Simulation summary

[DFT (PBEsol)] Hf5CuSn3 in P63/mcm, at 8 GPa: V/N = 19 Å³/atom
[PET-MAD-S 1.6 (machine-learned potential)] Sc4AlN5 in Immm: V/N = 11 Å³/atom
[DFT (PBE)] InH2F in #123: V/N = 16 Å³/atom
[DFT (PBEsol)] lithium thiogallate in #4, under uniaxial strain of +2.4% in the [100] direction: V/N = 20 Å³/atom [expt.: unstrained LiGaS2 (Pna21): volume = 19.90 Å³/atom (diffraction)]
[DFT-LDA] Li6MgCl8 in #225: V/N = 17 Å³/atom
[DFT (PBE)] SrPbNb2O6 in P4/mmm, +3% biaxial strain in the (001) plane: V/N = 14 Å³/atom
[PET-MAD-S 1.6 (machine-learned potential)] GaAlAsSb in Pmm2: V/N = 26 Å³/atom
[DFT (r2SCAN)] rocksalt yttrium nitride: V/N = 15 Å³/atom [expt.: volume = 14.65 Å³/atom (diffraction)]
[PET-OMAD-S (machine-learned potential)] TaNb2P3 in P-6m2: V/N = 16 Å³/atom
[Stillinger-Weber (force field)] Zn4HgTe5 in #44: V/N = 29 Å³/atom
[rev-vdW-DF2] mercuric bromide in #137, biaxially strained by -1% in the (001) plane: V/N = 33 Å³/atom [expt.: unstrained HgBr2 (Cmc21): volume = 32.73 Å³/atom (diffraction)]
[rVV10] manganese phosphorus trisulfide in #12 (remark: not the ground state): V/N = 21 Å³/atom
[DFT (PBE)] In5AlN6 in R3, -3.6% biaxial strain in the (0001) plane: V/N = 14 Å³/atom
[PET-MAD-S 1.6+D3(BJ) (machine-learned potential)] SiGeN2O in #9: V/N = 13 Å³/atom
[DFT-LDA] alpha-cristobalite germanium dioxide in #92: V/N = 14 Å³/atom [expt.: GeO2 (P42/mnm): volume = 9.23 Å³/atom (diffraction)]
[DFT (PBEsol)] VNbO4 in #65, under 8 GPa: V/N = 10 Å³/atom